Computed values

[HSE06] Mo₈Nb₂Hf [C2/m, #12], (001) face, 13.7 Å thick film (remark: doubtful: it includes the strain energy of another functional's geometry): surface energy = 3.31 J/m2
[r2SCAN] monoclinic WO₃ [P2₁/c, #14] (remark: doubtful: it includes the strain energy of another functional's geometry): enthalpy of formation = -2.31 eV per atom [experiment: formation enthalpy -201.45 kcal/mol, or -2.1839 eV/atom (298 K, yellow form)]
[PBEsol] wurtzite InP [P63mc]: calculated band gap = 0.62 eV [experiment: InP (P63mc): band gap 1.42 eV (nanostructure, 300 K, photoluminescence)]
[r2SCAN] TiAg2Al [P4/mmm], (110) surface, 8.4 Å film: surface energy = 1.31 J/m2
[HSE06] IrFe₅ [Cmmm, #65], (100) face, 6.1 Å thick film: calculated band gap = 0.00 eV
[HSE06] ordered Mg₀.₅Zn₀.₅O [Pmmn, #59], (100) face, 9.0 Å thick film: calculated band gap = 2.42 eV [experiment: Mg0.5Zn0.5O (alloy): band gap 4.5 eV (film)]
[r2SCAN] Zr5Ga3 [I4/mcm], (101) surface, 9.5 Å film: average distance from each atom to its closest neighbor = 2.794 Å, slab thickness between the outermost nuclei = 8.253 Å, minimum nearest-neighbour distance = 2.701 Å
[r2SCAN+D3(BJ)-ATM] Pt₅TiP [P4/mmm, #123]: DOS near EF (about ±0.4 eV) = 0.580 states/eV per atom
[rVV10] N₅S₅Cl [C2/c, #15], carbon on the nitrogen site (site 1 of 3), 1/20 substitution: calculated maximum bandgap in the neighbourhood of the Fermi energy = 0.967 eV, calculated occupied-unoccupied gap = 0.121 eV
[r2SCAN] spinel ZnGa2O4 [Fd-3m], Hf substituting for Zn, 1 in 8: calculated maximum bandgap in the neighbourhood of the Fermi energy = 2.981 eV, calculated occupied-unoccupied gap = 0.000 eV
[PBEsol] FeRu3Zn12 [Amm2]: V/N = 13.1 Å3/atom
[r2SCAN] Al₂CuIr [Cmme, #67], neutral aluminum vacancy (14-fold site), 32-atom host supercell: mean outward relaxation of the nearest neighbours around the defect = -0.028 Å, max. displacement of host atoms = 0.086 Å